{"formula": "HfZr3O8", "sg": "P-4m2", "case": "-0.8% biaxial strain in the (001) plane", "xc": "hybrid DFT (HSE06)", "computed smallest direct gap [eV]": 5.887}
{"formula": "vacancy-ordered double perovskite Cs2SnCl6", "sg": "Fm-3m", "xc": "DFT (r2SCAN)", "computed smallest direct gap [eV]": 3.208, "experimental value": "band gap 3.9 eV (vacancy-ordered double perovskite)"}
{"formula": "Li5PS4Cl2", "sg": "Amm2, orthorhombic", "case": "uniaxially strained by +0.75% along [010]", "xc": "hybrid DFT (HSE06)", "computed smallest direct gap [eV]": 4.069}
{"formula": "SrZrO3", "sg": "P4/mbm, tetragonal", "xc": "DFT (r2SCAN)", "computed smallest direct gap [eV]": 4.067}
{"formula": "LiCuBr2", "case": "sheet, +0.5% uniaxial strain in its plane, at right angles to a shortest lattice vector", "xc": "HSE06+D3(BJ)", "computed smallest direct gap [eV]": 4.052}
{"formula": "MgZnTe2", "sg": "P-4m2, tetragonal", "case": "biaxial ε∥ = +0.8%, (110) plane", "xc": "HSE06@PBE", "computed smallest direct gap [eV]": 2.190}
{"formula": "Ga3P2As", "sg": "P3m1", "case": "-0.8% biaxial strain in the (0001) plane", "xc": "HSE06@PBE", "computed smallest direct gap [eV]": 2.180}
{"formula": "BiSbS3", "case": "2D slab, biaxially strained in plane by +1.6%", "xc": "optB88-vdW", "computed smallest direct gap [eV]": 1.220}
{"formula": "Bi2Te3", "sg": "R-3m, rhombohedral", "case": "+1% biaxial strain parallel to (0001), zero out-of-plane strain", "xc": "GW (G₀W₀@PBE)", "computed smallest direct gap [eV]": 0.445, "experimental value": "unstrained Bi2Te3 (R-3m): smallest direct gap 0.18 eV"}
{"formula": "AgBiPCl", "case": "sheet", "xc": "HSEsol", "computed smallest direct gap [eV]": 1.483}
{"formula": "GeSiC2", "sg": "P3m1, trigonal", "xc": "DFT (PBE)", "computed smallest direct gap [eV]": 3.435}
{"formula": "2H delafossite CuGaO2", "xc": "PW91", "computed smallest direct gap [eV]": 1.735, "experimental value": "CuGaO2 (Pna21): optical gap 1.47 eV (at an unstated temperature, by diffuse reflectance, on a powder)"}
{"formula": "ZrSn3S8", "sg": "R-3m, rhombohedral", "case": "biaxial ε∥ = +1.5%, (0001) plane", "xc": "HSE06@PBE", "computed smallest direct gap [eV]": 1.509}
{"formula": "ScCu2AlO4", "sg": "P-3m1", "xc": "DFT (PBE)", "computed smallest direct gap [eV]": 2.274}
{"formula": "GaAl2InO6", "sg": "R3, rhombohedral", "xc": "HSE06@PBE", "computed smallest direct gap [eV]": 5.122}
{"formula": "ScIn7N8", "sg": "C2/m, monoclinic", "case": "uniaxially strained by -1% along [001]", "xc": "DFT (PBE)", "computed smallest direct gap [eV]": 0.247}